Simulation summary

Crystal; Symmetry; System; Method; Remark; Static dielectric constant; experiment
TaNO; C2/m; -4.5% uniaxial strain along [001], other dimensions held; PBEsol; -; 51.0; -
trigonal LiTlS; P3m1; applied [0001]–[11̄00] shear of +3.38%; r2SCAN; -; 12.8; -
InGaO₃ II; -; under uniaxial strain of -2.25% in the [112̄0] direction; r2SCAN; -; 11.7; -
tetragonal InAl₂P₂Sb; I4̄m2; -; PBEsol; doubtful; 12.9; -
tetragonal NaBa₄CuC₂O₁₀; I4̄2m; -; r2SCAN; -; 12.6; -
orthorhombic RbO₂Cl; Cmcm; +0.5% (001) biaxial strain; r2SCAN; -; 5.5; -
KSrRhH6; F-43m; +3% biaxial strain in the (110) plane; PBEsol; -; 9.1; -
triclinic SiGeN₂O; P1; -; r2SCAN; -; 7.0; -
NaAg3ZrSe4; P-43m; +1% biaxial strain in the (111) plane; PBEsol; -; 7.5; -
orthorhombic BaHN; Pnma; -; r2SCAN+D3(BJ); -; 20.4; -
NaTlSeS2; Cc; -; r2SCAN; -; 16.4; -
orthorhombic CsNO₂; Imm2; -; PBEsol; -; 5.2; -
SnSi2O6; C2; -; PBEsol; -; 5.9; -
LiTiIrSn; F-43m; on the lattice of LiHfIrSn; PBEsol; -; 37.2; -
hexagonal LiO; -; -1% (112̄0) biaxial strain; r2SCAN; -; 8.3; -
orthorhombic Ba₃SSe₂; Immm; -; PBEsol; -; 14.4; -
rhombohedral RbAg₂RhF₆; R3̄; -; PBEsol; -; 6.8; -
monoclinic YAgSe₂; C2/m; -1% (010) biaxial strain; PBEsol; -; 15.3; -
rhombohedral MgSc₂HfO₆; R3; -; PBEsol; -; 17.7; -
scheelite-type CaMoO₄; -; -; r2SCAN; -; 10.9; static permittivity 10.79 (scheelite, tetragonal, ceramic, microwave dielectric measurement)
wurtzite MgSe; P6₃mc; (0001)-plane biaxial strain: +2%, cell clamped out of plane; PBEsol+D3(BJ); -; 7.4; -
2H-YCuO₂; -; +1% (0001) biaxial strain; PBEsol; -; 11.4; -
cubic Li₆PO₅I; F4̄3m; -; r2SCAN; -; 7.6; -
SiGe; P21; -1% uniaxial strain along [100]; PBEsol; -; 29.2; -